Computed values

r2SCAN meta-GGA gives a (100) thin film of ScAuAg intermetallic (about 9 Å thick, with Cu for the outermost Ag) a computed band gap of 0.00 eV. HSE06 hybrid DFT predicts that CaScCu2Ge2 (calcium scandium copper germanide) [P-3m1] has a computed band gap of 0.00 eV. DFT-LDA predicts that a sheet of Ge2SSe [P21/c] (1 layer) has a computed band gap of 1.25 eV. When bulk Ge2SSe (alloy, Pnma) is measured, the band gap is 1.28 eV (optical absorption). DFT-LDA predicts that Sc2AsTe [P63/mmc] has a computed band gap of 0.00 eV. DFT (PBEsol) gives BaCuAgO2 (barium copper silver oxide) [C2/c] a computed band gap of 1.76 eV. HSEsol predicts that a (001) slab of Cs2PuO2Cl4 (cesium plutonyl chloride) [C2/m] (11.8 Å film) has a computed band gap of 2.88 eV. HISS+SOC predicts that a (11-20) slab of LaAlSi2 (lanthanum aluminum silicide) [P-3m1] (6.2 Å film) has a computed band gap of 0.00 eV. r2SCAN+D3(BJ) predicts that a sheet of TaW2S3Se3 [Cm] (2 layers) has a computed band gap of 0.00 eV.